DFT results

## CoNi3 (space group Imm2), (100) surface, 6.1 Å film
HSE results
theoretical band gap Eg: 0.00 eV

## zirconium selenide ZrSe2 (space group R-3m)
N12-SX results
theoretical lowest direct bandgap: 1.956 eV
measured: ZrSe2 (P-3m1): smallest direct gap = 1.61 eV